Computed values

We ran LDA on Al at the Ge position (Al_{Ge}) (site 2 of 2) in MnFe₂Ge₃ in Cmmm (1 of 18 replaced) (remark: doubtful: it includes the strain energy of another functional's geometry) and found that its substitution energy E_sub is -0.53 eV. We ran r2SCAN on Ti₄Zn in I4/mmm and found that its D(E) averaged from about 0.4 eV below to about 0.4 eV above EF is 1.151 states/eV per atom. In the lab, CaGe2O5 (P-1) shows a volume of 11.35 Å³/atom (diffraction). We ran LDA on triclinic CaGe₂O₅ and found that its cell volume per atom is 11.1 Å³/atom. When Cs₅HBr₄ in I4/mmm is calculated with PET-OMat-S (machine-learned potential), the lowest optical-branch frequency at the BZ center (negative for an imaginary mode) is -26.16 cm-1. When TiVSn in I4/mmm is calculated with LDA, the calculated E_gap is 0.00 eV. When Bi₄Sb₂Se₉ in P1̄ is calculated with TM (remark: doubtful: it includes the strain energy of another functional's geometry), the ΔHf is -0.37 eV/atom. We ran r2SCAN on Zn₈N₄HF₃ in C222 (remark: doubtful: the cell and its end members may not have kept one structure) and found that its ΔE_mix vs. I41/amd Zn₂NF and I41/amd Zn₂NH is -5.537 meV atom⁻¹. We ran PBEsol on RbCO in Fmmm and found that its cell volume per atom is 18.1 Å³/atom. We ran PBEsol on ordered Zr₀.₂₅Ti₀.₇₅Pd₃ in P3̄m1 and found that its ΔHf is -0.72 eV/atom. We ran r2SCAN on MgAlGaO₄ in Imma and found that its cell volume per atom is 9.9 Å³/atom. We ran r2SCAN on Re at the Cd position (Re_{Cd}) in stannite Cu₂CdSiTe₄ (1 of 4 replaced) and found that its substitution energy E_sub is 4.00 eV. When Rh₄CoAl₅ in P4/mmm is calculated with r²SCAN+rVV10, the cell volume per atom is 12.8 Å³/atom. When the (11-20) surface of Co2Ag3Cu in P3m1 (5.4 Å film) is calculated with PBEsol, the net magnetic moment μ is 0.58 Bohr magnetons per atom. We ran PBEsol on Zr4MoC4 in I4/m and found that its calculated E_gap is 0.00 eV. When CoCu₃Al₆ in P3m1 is calculated with HSE06, the D(E) averaged from about 0.2 eV below to about 0.2 eV above EF is 0.146 states/eV per atom. We ran PBEsol on the (010) surface of InSn5 in Cmmm (14.4 Å film) (remark: doubtful) and found that its surface energy is 0.48 J/m^2. We ran SevenNet-l3i5 (machine-learned potential) on the (100) BaCuBSe₃ surface in C2/m (5.1 Å thick film) and found that its surface energy is 0.25 J/m^2. When Fe at the Ga position (Fe_{Ga}) (site 2 of 2) in Ga₂Al₃BN₆ in R3 (1 of 8 replaced) is calculated with LDA, the net magnetic moment of the simulation cell (spin only) is 5 Bohr magnetons and the maximum site-projected spin moment is 3.855 Bohr magnetons. When Pb at the In position (Pb_{In}) in BaCa₂Mg₂In₂ in R3̄m (1 of 8 replaced) is calculated with PBEsol, the D(E) averaged from about 0.4 eV below to about 0.4 eV above EF is 0.591 states/eV per atom. We ran PBEsol on Pd₃Au₃Ag₃In₅Sn in R3 and found that its ΔHf is -0.22 eV/atom. We ran r2SCAN on the (100) Ta₂NbGa₂ surface in P4/mbm (13.7 Å thick film) and found that its D(E) averaged from about 0.2 eV below to about 0.2 eV above EF is 0.553 states/eV per atom. When the (101) surface of TaAl in I41/amd (10.7 Å film) is calculated with r2SCAN, the mean nearest-neighbor separation is 2.741 angstrom, the z_max − z_min of the slab's atomic positions is 9.510 angstrom and the minimum distance between any two atoms is 2.700 angstrom. When the neutral H interstitial (Hᵢ) in Mn₂Rh₆B in Fm3̄m (supercell of 36 atoms) is calculated with HISS, the D(E) averaged from about 0.4 eV below to about 0.4 eV above EF is 0.473 states/eV per atom, the electron spin polarization in an energy window around EF is 0.41 % and the net magnetic moment of the simulation cell (spin only) is 40.06 Bohr magnetons. In the lab, MgGeO3 (C2/c) shows a volume of 10.88 Å³/atom (293 K, diffraction). We ran PBEsol on MgGeO3 in Cm and found that its cell volume per atom is 10.8 Å³/atom. When Rb at the Ba position (Rb_{Ba}) (12-fold site) in Ba₃SrTa₂O₉ in P3̄m1 (11.1% Rb doping) is calculated with PBEsol, the net magnetic moment of the simulation cell (spin only) is 1 Bohr magnetons and the maximum site-projected spin moment is 0.110 Bohr magnetons. We ran r²SCAN+D3(BJ) on a 2D sheet of TiSbSe₄ in C2/m (1 layer thick) (remark: doubtful) and found that its work function φ is 5.66 eV. When RhPdZnGa in F-43m is calculated with r2SCAN, the lattice constant a is 6.032 angstrom, the ρ is 10.43 g cm⁻³, the mean nearest-neighbor separation is 2.612 angstrom and the minimum distance between any two atoms is 2.612 angstrom. We ran PBEsol on KMgSbBr₄Cl₂ in C2 and found that its Hill shear modulus is 5.53 GPa, its E_VRH is 14.70 GPa, its highest Γ-point phonon frequency of the simulation cell is 285.9 cm-1, its ΔE_mix vs. P312 KMgSbCl₆ and P312 KMgSbBr₆ is -0.116 meV atom⁻¹, its Poisson's ratio νH in the Hill approximation is 0.330 and its isotropic aggregate VP is 2.578 km/s. We ran sX-LDA on IrSbP in P2₁/c and found that its calculated E_gap is 0.91 eV. When Al5P2As2Sb in R3m is calculated with SevenNet-l3i5 (machine-learned potential) (remark: without LO-TO splitting), the maximum zone-center phonon frequency (no LO-TO splitting) is 409 cm-1. We ran rev-vdW-DF2 on the (001) CaMgS₂ surface in Cmcm (16.4 Å thick film) (remark: doubtful: it includes the strain energy of another functional's geometry) and found that its surface energy is 0.48 J/m^2. When Mn₃CrPt₁₂ in Im3̄m is calculated with PBEsol, the cell volume per atom is 14.5 Å³/atom.